When a (0001) slab of Si4C4F (P-3m1) is calculated with r2SCAN+rVV10, the semilocal electron affinity is 6.23 eV and the semilocal ionisation energy is 7.28 eV.
When the (10-11) surface of Pd2CuAg (R-3m) is calculated with r2SCAN+rVV10, the surface energy is 1.8 J/m2.
We ran r2SCAN meta-GGA on LaCdAsO (R-3m) and found that its net moment is 0.0 μB/atom.
When NbO(AsO4) (Pna21) is calculated with HSE06 hybrid DFT, the calculated band gap is 4.4 eV.
When YCo3 (R-3m) is calculated with r2SCAN meta-GGA, the volume is 15 Å³/atom. Measurements on it find a volume of 14.77 Å³/atom (diffraction).
We ran RPBE on intermetallic TaPt10Cu4 (I4/m) (slab: large) (remark: −0.94 eV on another face) and found that its adsorption energy of OH by RPBE is 0.80 eV.
We ran r2SCAN meta-GGA on CaSc2TeO7 (Cmcm) and found that its density is 4.64 g/cm³, its energy above competing phases is 39 meV/atom and its cohesive energy is 5.75 eV/atom.
We ran r2SCAN meta-GGA on the (11-1) surface of MgHf4N2S4 (P2/m) and found that its surface energy is 0.9 J/m2.